Computed values

AgNi2Sn [Fm-3m] was studied in LDA, where its ΔH$_f$ equals -0.10 eV/atom. Within vdW-DF2, SnInSc$_6$C$_2$ [Fm-3m, No. 225] is found to have a longitudinal wave speed c$_L$ in a polycrystal of 6.447 km s⁻¹, a transverse elastic wave velocity in the polycrystal of 4.005 km s⁻¹ and a Θ$_D$ (elastic) of 486.6 K. Within PBE, HfSiC$_2$ [P-4m2, No. 115] (remark: without LO-TO splitting) is found to have a maximum zone-center phonon frequency (no LO-TO splitting) of 732 1/cm. perovskite ZnKF$_3$ was studied in PBE0@PBE, where its calculated minimum direct energy gap equals 8.710 eV. Within PET-OMAD-S (machine-learned potential), AlIn2P2As [I-4m2] is found to have an elastic tensor component C$_{44}$ of 39.92 GPa, a Voigt-Reuss-Hill Poisson ratio ν$_{VRH}$ of 0.300, an empirically predicted hardness H$_V$ of 4.623 GPa, a longitudinal wave speed c$_L$ in a polycrystal of 4.906 km s⁻¹, a transverse elastic wave velocity in the polycrystal of 2.622 km s⁻¹ and a Θ$_D$ (elastic) of 300.4 K. Within PBEsol, KLiTe [P4/nmm] is found to have a cell volume per atom of 29.1 Å3/atom. Experiment gives it a volume of 30.12 Å³/atom (diffraction). Within r2SCAN, MoTiC [I-4m2, No. 119] is found to have a bulk resistivity × MFP, basal plane of 17.28 10⁻¹⁶ Ω m², a Voigt-Reuss-Hill Poisson ratio ν$_{VRH}$ of 0.292, a longitudinal wave speed c$_L$ in a polycrystal of 7.091 km s⁻¹, a transverse elastic wave velocity in the polycrystal of 3.843 km s⁻¹ and a Θ$_D$ (elastic) of 544.3 K. Within PBEsol, SnZnP$_2$ [I-42d, No. 122] (lattice parameters set to ZnSnAs$_2$ values) is found to have a bulk modulus B$_0$ of 40 GPa. As measured, unstrained SnZnP2 (chalcopyrite, I-42d) has a bulk modulus of 69.4 GPa (298 K). Within PBEsol, Al$_2$InN$_3$ [I-4m2, No. 119] is found to have a Hill-averaged shear modulus G$_H$ of 87.91 GPa, a Hill-averaged Young's modulus of 226.4 GPa, an elastic tensor component C$_{11}$ of 330.0 GPa, an elastic tensor component C$_{12}$ of 60.73 GPa and an elastic tensor component C$_{13}$ of 145.9 GPa. Within MS2, B2SbP [P-4m2] is found to have a CBM effective mass of 0.34 mₑ. AgGaTe2 [I-42d] was studied in PET-OMAD-S (machine-learned potential), where its elastic tensor component C$_{44}$ equals 23.33 GPa, its Voigt-Reuss-Hill Poisson ratio ν$_{VRH}$ equals 0.333, its longitudinal wave speed c$_L$ in a polycrystal equals 3.398 km s⁻¹, its transverse elastic wave velocity in the polycrystal equals 1.702 km s⁻¹ and its Θ$_D$ (elastic) equals 182.9 K. In the lab, it shows a longitudinal speed of sound of 2.99 km/s and a Debye temperature of 212 K (chalcopyrite). Within MEAM (force field), L12 TiPd3 [Pm-3m] is found to have a cell volume per atom of 14.9 Å3/atom. As measured, it has a volume of 13.94 Å³/atom (diffraction).